Compound  Symmetry  Case  Theory  Remark  Result  measured
GaCo8Ge7  R3, no. 146  -  r2SCAN meta-GGA  -  density ρ 8.95 g/cm^3; energy relative to competing phases 59 meV/atom; cohesive energy (E_coh) 4.29 eV atom⁻¹; density of states at the Fermi energy 0.33 per eV per atom  -
NbPSe  Immm, no. 71  -  r2SCAN meta-GGA  -  cell volume per atom 17.6 Å^3/atom  volume 17.15 Å³/atom (diffraction)
spinel magnesium indium oxide  -  -  r2SCAN meta-GGA  -  magnetization M 0.00 μB/atom  -
B-type dysprosium oxide  -  -  r2SCAN meta-GGA  4f levels left out  calculated electronic band gap 4.56 eV  Dy2O3 (Ia-3): band gap 5.0 eV
ZrSi2O6  C2/c  -  DD-r2SCANH with spin-orbit coupling  -  difference between the lowest direct and fundamental band gaps (E_dir − E_g) in DD-r2SCANH 0.11 eV  -
GaInO3 II  -  -  Boltzmann equation in r2SCAN  -  wave-like tunneling fraction of the lattice thermal conductivity at room temperature from the Boltzmann transport equation with r2SCAN 1.21 %; max-to-min anisotropy ratio of the phonon thermal conductivity at room temperature from r²SCAN BTE calculations 1.09; smallest principal value of the lattice thermal conductivity tensor at room temperature from the Boltzmann transport equation with r²SCAN 22.07 W m⁻¹ K⁻¹; mean phonon Γ/ω at room temperature (r2SCAN BTE) 1.56 %; Tr(κ_L)/3 (r2SCAN, T = 300 K) 23.3 W m⁻¹ K⁻¹  -
chalcopyrite cadmium tin phosphide  -  -  Boltzmann equation in the hybrid HSE06  -  ratio of coherences' conductivity κ_C to total lattice thermal conductivity at room temperature (Boltzmann equation, HSE06) 0.64 %; HSE06 anisotropy ratio (max/min) of the lattice thermal conductivity at room temperature 1.05; phonon thermal conductivity κ_ph at room temperature in the direction of poorest heat conduction, calculated with HSE06 19.39 W m⁻¹ K⁻¹; HSE06 average phonon linewidth-to-frequency ratio at room temperature 0.5 %; average lattice thermal conductivity at room temperature from the Boltzmann transport equation (HSE06) 19.73 W m⁻¹ K⁻¹  thermal conductivity 14 W/(m K) (chalcopyrite, 300 K)
fergusonite lutetium niobate  -  -  r2SCAN meta-GGA  -  cell volume per atom 11.9 Å^3/atom  -
Ag3SnTe3  P21/c  -  HSEsol  -  calculated electronic band gap 0.91 eV  -
ZrHf2C2  C2/m, no. 12  -  r2SCAN meta-GGA  -  bulk resistivity at room temperature 20.6 μΩ·cm  -
ZnMgGe2As4  I-4, no. 82  -  r2SCAN+rVV10  -  density ρ 4.75 g/cm^3; energy relative to competing phases 19 meV/atom; cohesive energy (E_coh) 3.25 eV atom⁻¹  -
BaHg2Tl  Fm-3m  no spin  r2SCAN meta-GGA  -  cell volume per atom 30.3 Å^3/atom  -